First-principles data

Calculations on pyrochlore TaAgO3 with PET-MAD-S 1.6+D3(BJ) (machine-learned potential) yield a polycrystalline longitudinal elastic wave velocity vl of 5.151 km s⁻¹, a transverse sound velocity vt of the polycrystalline aggregate of 2.798 km s⁻¹ and a ΘD (elastic) of 385.7 K. With r2SCAN meta-GGA, we obtain for tetragonal SnIn2Ag3 (P4/mmm) a calculated bandgap of 0.00 eV. Calculations on SrCd2Sb2 (P-3m1) with PET-OMat-S (machine-learned potential) yield an average volume per atom of 31.5 Å³ per atom. Experiment gives it a volume of 30.04 Å³/atom (diffraction). Calculations on tetragonal V2O2Se (I41md) (pressure: 4.5 GPa) with DFT (PBEsol) yield a mean density of states in a window of roughly ±0.2 eV centred on EF of 0.831 states/eV per atom, a spin polarization around the Fermi energy of 1.53 % and a largest local magnetic moment (spin contribution) of 0.216 Bohr magnetons. With GFN1-xTB (tight binding), we obtain for InAlPAs (R3m) (-1% biaxial strain in the (0001) plane) a frequency of the lowest Γ-point optical mode (negative values denote imaginary frequencies) of -26.21 cm^-1. Calculations on hexagonal VNbTaN3 (P-6m2) (P-6m2 site ordering, fraction of unlike pairs = 14%) with DFT (PBE) yield a mean density of states in a window of roughly ±0.4 eV centred on EF of 0.143 states/eV per atom. With DFT-LDA, we obtain for a two-dimensional (2D) nanosheet of PtSn2VS8 (isotropic in-plane strain of -0.8%) a calculated bandgap of 0.00 eV. Calculations on rhombohedral Co3IrSi4 (R3) (+2% uniaxial strain parallel to [0001]) with SevenNet-0 (machine-learned potential) yield a frequency of the lowest Γ-point optical mode (negative values denote imaginary frequencies) of 107.7 cm^-1. Calculations on orthorhombic Hf2SrSnO6 (Amm2) with SevenNet-l3i5 (machine-learned potential) yield an average volume per atom of 14.4 Å³ per atom. With DFT (PBE), we obtain for trigonal CdMgSSe (P3m1) ((10-10) in-plane biaxial strain of -2.4%) an E_strained − E_unstrained of 7.154 meV per atom and a mean in-plane stress σ∥ (positive = tensile) of -1.726 GPa. With MACE-MPA-0 (machine-learned potential), we obtain for rhombohedral Al2PSb (R3m) ((0001) in-plane biaxial strain of -1%) an average volume per atom of 24.4 Å³ per atom. Calculations on trigonal Zn2SeTe (P3m1) with RPBE yield a bulk modulus B of 43 GPa. With DFT (PBEsol), we obtain for monoclinic SnSiO4 (P2) (-1% uniaxial strain parallel to [010]) an electron effective mass m* of 0.45 m₀. Calculations on monoclinic Ge2Sn3SiN8 (Pm) ((100) in-plane biaxial strain of -1.5%) with r2SCAN meta-GGA yield an E_strained − E_unstrained of 5.707 meV per atom and a mean in-plane stress σ∥ (positive = tensile) of -4.027 GPa. With HSE06@PBE, we obtain for InGa2AlO6 (Cm) (+0.8% biaxial strain in the (001) plane) a calculated minimum direct band gap of 4.032 eV. With PBE+D3(BJ), we obtain for tetragonal SnMgO2 (P4mm) an electron effective mass m* of 0.50 m₀. With DFT (PBEsol), we obtain for trigonal Pb6SeTe5 (P-3m1) (-1% uniaxial strain parallel to [11-20]) a calculated bandgap of 0.45 eV. Calculations on tetragonal NbPb2LuO6 (P4/mmm) with MACE-MPA-0 (machine-learned potential) (remark: without LO-TO splitting) yield a highest phonon wavenumber at q = 0 (without LO–TO splitting) of 748 cm^-1. Calculations on orthorhombic Fe2PS5 (Imma) with PBEsol+U yield a calculated bandgap of 0.00 eV. With SCAN, we obtain for orthorhombic Hf2ZrPb3O9 (Amm2) an electron effective mass m* of 0.34 m₀. With SevenNet-l3i5+D3(BJ) (machine-learned potential), we obtain for hexagonal AlBe2N2Cl (P-6m2) an enthalpy of formation of -1.01 eV per atom. Calculations on vacancy-ordered double perovskite SnCs2I6 with HSE06 hybrid DFT yield a calculated bandgap of 0.71 eV. Calculations on trigonal PtSn4S10 (P-3m1) with rev-vdW-DF2 yield an average volume per atom of 22.0 Å³ per atom. With DFT (PBE), we obtain for Cd2SSe (R-3m) (+1.6% biaxial strain in the (0001) plane, other dimensions held) (remark: doubtful: the average over energy may be far from the value at the Fermi level itself, and can even change the other way) a mean density of states in a window of roughly ±0.2 eV centred on EF of 0.115 states/eV per atom. Calculations on tetragonal Hf2ScNaO6 (I-42m) with optB86b-vdW yield a directional harmonic mean hole mass ⟨1/mh*⟩⁻¹ of 1.256 m₀. Calculations on chalcopyrite GaAgS2 (I-42d) with DFT-LDA yield an average volume per atom of 20.5 Å³ per atom. When it is measured, the volume is 21.15 Å³/atom (diffraction). With DFT (PBEsol), we obtain for orthorhombic B3NP2 (Imm2) ((100) in-plane biaxial strain of +3%) (remark: doubtful) an electron effective mass m* of 0.36 m₀. Calculations on Ruddlesden-Popper Mo2Sr3O7 (I4/mmm) ((001) in-plane biaxial strain of +1%) with DFT (PBE) yield a mean density of states in a window of roughly ±0.4 eV centred on EF of 0.369 states/eV per atom and a mean in-plane stress σ∥ (positive = tensile) of 2.653 GPa. With BLYP, we obtain for orthorhombic GaInAsSb (Pmm2) (-1.5% uniaxial strain parallel to [010]) an average volume per atom of 31.8 Å³ per atom. Calculations on orthorhombic GeS (Pnma) with rev-vdW-DF2 (remark: without LO-TO splitting) yield a highest phonon wavenumber at q = 0 (without LO–TO splitting) of 314 cm^-1. Calculations on a two-dimensional (2D) nanosheet of AlN with HSE06 hybrid DFT yield an electron affinity of 2.06 eV. With PET-OMAD-S (machine-learned potential), we obtain for tetragonal NbTaC2 (P4/mmm) a VRH shear modulus G of 142.4 GPa, a modulus of elasticity (Hill average) of 367.1 GPa, an elastic constant C11 of 471.3 GPa, an elastic constant C12 of 264.6 GPa, an elastic constant C13 of 132.9 GPa and an elastic constant C33 of 603.0 GPa.